Simulation summary

formula & space group & case & method & result & measured \\
\hline
Nb2Si & I4/mcm & (100) surface plane, 12.3 Å thin film & MVS & E_vac − E_F 3.52 eV & - \\
MgZnO2 & P3m1 & - & r²SCAN & theoretical bandgap energy 2.31 eV & MgZnO2 (alloy, P63mc): band gap = 4.5 eV (film) \\